| compound | space group | system | functional | mean atomic volume [Å³/atom] | experimental value |
|---|---|---|---|---|---|
| Sr2CoVO6 | P4/mmm | - | PBEsol | 10.9 | - |
| In3AlN4 | Cmmm | - | r2SCAN | 11.6 | - |
| InGaPAs | Pm | -1.2% biaxial strain in the (100) plane | PBEsol | 23.6 | - |
| TaNbW2O8 | Pm | +1% uniaxial strain along [001] | r2SCAN | 11.4 | - |
| diamond-cubic Ge | Fd-3m | - | PET-OMAD-S (machine-learned potential) | 22.8 | volume 22.64 Å³/atom (298 K, diffraction) |
| MnGeO3 ilmenite | - | at 10 GPa | rigid-ion Morse (force field) | 10.0 | MnGeO3 (Pbca) at ambient pressure: volume 12.07 Å³/atom (diffraction) |
| tetragonal SnF2 | - | - | PBEsol | 17.5 | SnF2 (P212121): volume 18.11 Å³/atom (diffraction) |
| Rb2ThF6 | P-62m | - | LDA | 16.1 | volume 17.29 Å³/atom (diffraction) |
| MgNiTi2O6 | R3 | at 5 GPa | PBEsol | 9.7 | - |
| HfGa2 | P6/mmm | - | PBE | 17.5 | HfGa2 (I41/amd): volume 17.36 Å³/atom (diffraction) |
| In2AlBN4 | Pm | - | PBEsol | 11.3 | - |
| In2GaAsSb2 | C2 | - | vdW-DF-cx | 25.1 | - |
| MgPb2Se2Te | Imm2 | -1.5% biaxial strain in the (010) plane | PBEsol | 27.0 | - |
| alpha-Ga2O3 | R-3c | +0.5% biaxial strain in the (0001) plane | PBE | 10.2 | unstrained Ga2O3 (C2/m): volume 10.44 Å³/atom (273 K, diffraction) |
| WMo3O8 | P2/m | - | LDA | 10.7 | - |
| PbSiGe2 | Pmm2 | +0.8% uniaxial strain along [100] | PET-MAD-S 1.6 (machine-learned potential) | 26.6 | - |
| Li2BiSbS4 | Pmma | - | r2SCAN | 20.7 | - |
| In2AlAs3 | P3m1 | - | PBEsol | 26.3 | - |
| Mg2LiGe | F-43m | - | rSCAN | 18.7 | - |
| InGaTe2 | P6_3mc | - | PBE+D3(BJ) | 32.6 | - |
| Ti3GeO8 | Cm | +3% biaxial strain in the (100) plane | rigid-ion Morse (force field) | 11.4 | - |
| SiGe | Pmm2 | -1.5% biaxial strain in the (001) plane | Tersoff (force field) | 20.9 | - |
| Y3Pd4 | R-3 | at 1 GPa | LDA | 19.1 | - |
| ZrTaSi2 | Pmc21 | - | PBE | 16.5 | - |
| BaGe | Cmcm | -1% uniaxial strain along [100] | PBE | 33.7 | unstrained BaGe (Cmcm): volume 32.45 Å³/atom (diffraction) |
| B2 CoGa | Pm-3m | - | PBEsol | 11.4 | volume 11.92 Å³/atom (diffraction) |
| RuNiAl2 | Fm-3m | - | PBEsol | 12.5 | - |
| ScTlTe2 | I4/mcm | - | PBEsol | 31.7 | - |
| Fe2NiNO | I4mm | - | PBE | 10.2 | - |
| Ru2GeSi | P2_1 | +0.8% uniaxial strain along [010] | MACE-MPA-0 (machine-learned potential) | 14.0 | - |
| Cs2ScTlCl6 | Fm-3m | +0.8% biaxial strain in the (001) plane | LDA | 31.2 | - |
| Fe2O3 | R-3c | +0.5% uniaxial strain along [1-100] | PBE | 8.7 | unstrained Fe2O3 (R-3c): volume 10.09 Å³/atom (diffraction) |